DFT results

| formula | symmetry | functional | remark | atomic volume [A^3/atom] | experimental value |
|---|---|---|---|---|---|
| CsGaH2 | P21/m | PBEsol | - | 21.6 | - |
| tetragonal SrZrO3 | I4/mcm | r2SCAN | - | 14.0 | SrZrO3 (Pnma): volume = 13.79 Å³/atom (diffraction) |
| monoclinic CuBeSeTe | #9 | PBEsol | - | 20.6 | - |
| BaZnAlSi2 | I-4m2 | MACE-MPA-0 (machine-learned potential) | doubtful: it relaxed to a cell whose proportions differ from the given one's by over 8% | 21.7 | - |
| tetragonal Cu₃AgNi₂ | #123 | PBEsol | - | 11.9 | - |
| tetragonal WMoSr₂O₈ | #119 | PBEsol | - | 16.6 | - |
| monoclinic Ba₂SiS₅ | #8 | r2SCAN | - | 27.1 | - |
| monoclinic HgSnPb₂Te₄ | #10 | r2SCAN | - | 32.5 | - |
| Sc2IrPt3 | R-3m | PBEsol | - | 16.9 | - |
| CrClBr2 | C2/m | r2SCAN+rVV10 | - | 25.3 | - |
| TiVMo2Pd2 | Imma | r2SCAN-L | - | 15.2 | - |
| tetragonal Pu₄S₃OF₄ | #121 | SevenNet-l3i5 (machine-learned potential) | - | 19.0 | - |
| triclinic Hg₂Cd₂Te₃S | #1 | Stillinger-Weber (force field) | - | 31.4 | - |
| tetragonal InRh₂Ta₂ | #139 | PET-OMat-S (machine-learned potential) | - | 17.2 | - |
| tetragonal GaIn₂P₃ | #115 | r2SCAN+rVV10 | - | 23.6 | - |
| RuWPt4Al8 | C2/m | PET-OMat-S (machine-learned potential) | - | 15.7 | - |